DFT results

Calculations on Ta2Ca3O8 in P1 with GLLB-SC yield a theoretical band gap in GLLB-SC of 6.21 eV.
Calculations on matlockite-type BaIF in P4/nmm with GLLB-SC yield a theoretical band gap in GLLB-SC of 6.68 eV.
Calculations on B20 ruthenium monosilicide with GLLB-SC yield a theoretical band gap in GLLB-SC of 0.29 eV. Experimentally, it has a band gap of 0.26 eV (electrical transport).